Simulation summary

hybrid DFT (HSE06) run on wadsleyite (Mg2SiO4) (Imma, no. 74) finished: volume = 9.6 Å³/atom; vs lab value: volume = 9.63 Å³/atom (diffraction)
DFT (PBEsol) run on LaAgOSe (P4/nmm, no. 129) finished: θ_D from elastic constants = 282.5 K
HSE12s run on wurtzite MgTe (P63mc), -1.5% biaxial strain in the (0001) plane finished: theoretical bandgap = 3.35 eV; vs lab value: unstrained MgTe (β, wurtzite, P63mc): band gap = 3.49 eV (direct)
DFT (r2SCAN) run on Mg6TiO8 (Fm-3m), +0.75% uniaxial strain along [001] (remark: without LO-TO splitting) finished: highest-frequency Γ mode without LO–TO splitting = 670 cm-1
DFT (PBEsol) run on Na2AgTlBr3Cl3 (P1, no. 1) finished: volume = 26.8 Å³/atom
DFT (r2SCAN) run on CoSi (Immm, no. 71), [010], [001] shear strain component = +3.38% finished: mean distance to the closest neighbouring atom = 2.279 Å, min. Si–1NN distance = 2.279 Å, maximum first-shell Si–neighbour separation r_max = 2.468 Å
DFT (PBEsol) run on La4Se3O4 (Amm2, no. 38), -0.8% equibiaxial strain in (010) finished: volume = 20.2 Å³/atom; vs lab value: unstrained La4Se3O4 (Amm2): volume = 21.19 Å³/atom (diffraction)
hybrid DFT (HSE06) run on NaLiSn2F6 (R3, no. 146) finished: effective mass of electrons = 0.66 m₀
rVV10 run on O1-NiO2, [11-20], [0001] shear strain component = +3% (remark: doubtful: it relaxed to a cell whose proportions differ from the given one's by over 8%; without LO-TO splitting) finished: highest-frequency Γ mode without LO–TO splitting = 617 cm-1
DFT (PBEsol) run on InGaAl3As5 (Imm2, no. 44) (remark: without LO-TO splitting) finished: highest-frequency Γ mode without LO–TO splitting = 375 cm-1
MS-PBEl run on Nb2BP (P63/mmc, no. 194) finished: electronic density of states near the Fermi level (within about 0.2 eV) = 0.272 states/eV per atom
LC-ωPBE run on MgZn4S4Se (R3m, no. 160), +3% equibiaxial strain in (0001) finished: theoretical bandgap = 7.50 eV
DFT (PBEsol) run on TiPt2In (Fm-3m, no. 225) (remark: without LO-TO splitting) finished: highest-frequency Γ mode without LO–TO splitting = 182 cm-1
r²SCAN+SOC run on Ti3Mo3Ge2Si (P-62m) finished: ΔE_f = -0.55 eV atom⁻¹
BEEF-vdW run on Sc2ZnC (P63/mmc, no. 194) finished: electronic density of states near the Fermi level (within about 0.2 eV) = 0.958 states/eV per atom
PBEsol+DMFT run on TiNb2TaC4 (Pmm2, no. 25) finished: maximum dynamically screened moment of a d shell in the paramagnetic state = 0.082 Bohr magnetons, largest unscreened (instantaneous) d-shell local moment = 1.653 Bohr magnetons, m*/m_band = 1.046
DFT (r2SCAN) run on KAgCdSe2 (P2/c, no. 13) finished: unit cell dimension a = 7.400 Å, unit-cell parameter b = 5.733 Å, unit-cell parameter c = 7.117 Å, theoretical density = 4.749 g cm⁻³, mean distance to the closest neighbouring atom = 2.686 Å, conventional unit cell angle β = 104.9 °
DFT (PBEsol) run on HfRe (Pm-3m, no. 221) finished: bulk modulus B = 222 GPa
HSE06+BSE run on YHI2 (P63/mmc) finished: refractive index at λ = 589 nm from the Bethe–Salpeter equation = 2.646
HISS run on Mg2ZrN2 (P-3m1, no. 164) finished: electronic density of states near the Fermi level (within about 0.2 eV) = 0.179 states/eV per atom
PET-OMAD-S (machine-learned potential) run on InAlMo2O8 (P-3m1, no. 164), +0.5% equibiaxial strain in (0001) finished: volume = 16.1 Å³/atom
DFT (r2SCAN) run on Cs2LiInF6 (P-3m1, no. 164) finished: ΔE_f = -2.99 eV atom⁻¹
SevenNet-l3i5 (machine-learned potential) run on CaRhNiGe2 (I-4m2, no. 119), same cell size and shape as CaRhNiSi2 (remark: without LO-TO splitting) finished: highest-frequency Γ mode without LO–TO splitting = 276 cm-1
hybrid DFT (HSE06) run on TiCu2Al (Fm-3m), -1.6% biaxial strain in the (001) plane finished: electronic density of states near the Fermi level (within about 0.2 eV) = 0.332 states/eV per atom, mean Fermi speed = 6.395 10⁵ m/s, E_strain = 2.609 meV/atom, mean in-plane stress σ_∥ (positive = tensile) = -1.998 GPa